Calculated properties

SnClI (space group Pnma) by GLLB-SC → calculated minimum direct band gap 3.893 eV
La3In2Ga (space group P-3m1) by MACE-MPA-0 (machine-learned potential) → stiffness matrix element C44 13.66 GPa, Poisson's ratio from the Hill-averaged bulk and shear moduli 0.347, speed of sound (longitudinal, polycrystalline) 3.233 km/s, vt (polycrystal) 1.566 km/s, Debye temperature from elastic wave velocities 169.4 K
C₁₀H₅ClF₂P₂OS (space group P1̄) by rVV10 → lowest zone-centre optic mode frequency (negative when imaginary) 28.19 cm^-1
TiZnSn (space group P6₃/mmc), on the lattice of TiZnAl by DFT-LDA → density of states within about 0.2 eV of the Fermi energy 1.007 states/eV per atom
Ca₂Mg₃Cu₂ (space group C2/m) by GGA-PBEsol → ΔHf -0.11 eV per atom
Hf₃Rh (space group Cmcm), on the lattice of Ti3Rh by r²SCAN → Debye temperature from elastic wave velocities 306.1 K
Sn₂SeTe, 2D form, -1.2% biaxial strain in its plane by HSE12 → calculated minimum direct band gap 0.829 eV
In₅GaP₅As (space group Pmm2) by r²SCAN → V/N 25.2 Å³ per atom
HfTiTa2Si8 (space group P2), +2.25% shear strain between [001] and [010] by LAK → density of states within about 0.4 eV of the Fermi energy 0.245 states/eV per atom
KAuS₂O₈ (space group P1̄) by DFT-LDA (remark: doubtful) → me* 4.17 m_e
NaLiSn₄Cl₁₀ (space group I422), at 2 GPa by HSE06@PBE → calculated minimum direct band gap 3.614 eV
Mn₂Fe₃Ni₃ (space group R3̄m) by MEAM (force field) (remark: without LO-TO splitting) → highest phonon wavenumber at q = 0 (without LO–TO splitting) 259 cm^-1
Cu₄AlGa₂BS₈ (space group C2), -0.5% biaxial strain in the (001) plane by GGA-PBEsol → V/N 16.9 Å³ per atom
VPd₆In (space group P4/mmm) by MACE-MPA-0 (machine-learned potential) → GH 66.57 GPa, E_Hill 174.7 GPa, stiffness matrix element C11 214.9 GPa, stiffness matrix element C12 128.3 GPa, stiffness matrix element C13 122.9 GPa, stiffness matrix element C33 217.5 GPa
YCuSi (space group P4/nmm), at 6 GPa by optB88-vdW → V/N 17.5 Å³ per atom; vs experimental value: YCuSi (P63/mmc) at ambient pressure: volume 18.49 Å³/atom (diffraction)
Na₂SrMnP₂O₈ (space group P3̄m1) by SevenNet-l3i5 (machine-learned potential) (remark: without LO-TO splitting) → highest phonon wavenumber at q = 0 (without LO–TO splitting) 1080 cm^-1